| compound | space group | system | method | result | experiment |
|---|---|---|---|---|---|
| 9R-BaRuO3 | R-3m | -0.8% uniaxial strain along [0001] | r2SCAN meta-GGA | atomic volume 13.7 Å3/atom | unstrained BaRuO3 (R-3m): volume 13.78 Å³/atom (diffraction) |
| Rb3BrI2 | No. 164 | - | DFT (PBEsol) | electron effective mass m* 0.34 m₀ | - |
| CsTlIn2Cl4 | No. 10 | - | AM05 | atomic volume 35.1 Å3/atom | - |
| MgHg3Te4 | No. 215 | - | PET-MAD-S 1.6 (machine-learned potential) | atomic volume 35.1 Å3/atom | - |